Simulation summary

CCrNZr (P4/mmm, #123)
functional: PBEsol
lowest zone-center optical phonon frequency (negative if imaginary): 115.5 cm^-1

Cu2InScO4 (P-3m1), on the lattice of Cu2InAlO4
functional: r2SCAN
lowest zone-center optical phonon frequency (negative if imaginary): 27.12 cm^-1

AuAg2Sn (Amm2)
functional: MACE-MPA-0 (machine-learned potential)
lowest zone-center optical phonon frequency (negative if imaginary): 35.28 cm^-1

CGe4 (Imma, #74)
functional: LDA
lowest zone-center optical phonon frequency (negative if imaginary): -711.9 cm^-1

AsGa6Sb5 (Cm, #8)
functional: PET-MAD-S 1.6 (machine-learned potential)
lowest zone-center optical phonon frequency (negative if imaginary): 49.13 cm^-1

NaBi (P4/mmm)
functional: PBEsol
lowest zone-center optical phonon frequency (negative if imaginary): 103.8 cm^-1

InS, 2D sheet
functional: WC
lowest zone-center optical phonon frequency (negative if imaginary): 39.84 cm^-1

AlGaN2 (P3m1, #156), biaxially strained by +0.8% in the (0001) plane
functional: PBEsol
lowest zone-center optical phonon frequency (negative if imaginary): 118.5 cm^-1
average ε_∞: 5.170
isotropically averaged refractive index n(λ → ∞): 2.274
refractive index difference n_e − n_o: 0.031
experiment: Al0.5Ga0.5N (alloy, P63mc): electronic permittivity 4.4 (film, in the basal plane, infrared ellipsometry)

BrCs2PPb (Cmmm, #65)
functional: LDA
lowest zone-center optical phonon frequency (negative if imaginary): 25.03 cm^-1

AsK3Li3P (R3m, #160)
functional: PET-MAD-S 1.6 (machine-learned potential)
lowest zone-center optical phonon frequency (negative if imaginary): 60.22 cm^-1

WC-type MoN
functional: r2SCAN
lowest zone-center optical phonon frequency (negative if imaginary): 497.5 cm^-1

CoMoTi2 (P2/m, #10)
functional: EAM (force field)
lowest zone-center optical phonon frequency (negative if imaginary): 52.97 cm^-1

half-Heusler TiPtGe (F-43m), +1.6% uniaxial strain along [001]
functional: PET-OMAD-S (machine-learned potential)
lowest zone-center optical phonon frequency (negative if imaginary): 196.1 cm^-1

Sb2SeTe2, 2D sheet, strained +1.2% along both in-plane axes
functional: LDA
lowest zone-center optical phonon frequency (negative if imaginary): 51.04 cm^-1

L12 Fe3Ga, uniaxially strained by -1.6% along [001]
functional: PET-OMat-S (machine-learned potential)
lowest zone-center optical phonon frequency (negative if imaginary): 178.9 cm^-1

AlH4Tl (I-4m2, #119)
functional: MACE-MPA-0 (machine-learned potential)
lowest zone-center optical phonon frequency (negative if imaginary): -285.9 cm^-1

Pb2SSe (Pmmn, #59), in the unit cell of Sn2SSe
functional: MACE-MPA-0 (machine-learned potential)
lowest zone-center optical phonon frequency (negative if imaginary): 33.07 cm^-1

AuLi2Pd (Fm-3m, #225)
functional: r2SCAN
lowest zone-center optical phonon frequency (negative if imaginary): 112.4 cm^-1

AlAs2Bi2Ga3 (Cm, #8), in the unit cell of Ga3AlAs2Sb2
functional: PBEsol
lowest zone-center optical phonon frequency (negative if imaginary): 25.91 cm^-1

Ca2SnTiO6 (P4/mmm)
functional: rigid-ion Morse (force field)
lowest zone-center optical phonon frequency (negative if imaginary): 72.53 cm^-1

Al5Ga2InN8 (P-42m, #111)
functional: PET-OMat-S (machine-learned potential)
lowest zone-center optical phonon frequency (negative if imaginary): 138.9 cm^-1

AlCrNi6 (P4/mmm, #123)
functional: MACE-MPA-0 (machine-learned potential)
lowest zone-center optical phonon frequency (negative if imaginary): 136.7 cm^-1

Hf2YZr (Pmm2, #25), uniaxially strained by +3.6% along [001]
functional: PET-MAD-S 1.6 (machine-learned potential)
lowest zone-center optical phonon frequency (negative if imaginary): 69.28 cm^-1

Al2PAs (P-4m2)
functional: GFN1-xTB (tight binding)
lowest zone-center optical phonon frequency (negative if imaginary): 85.90 cm^-1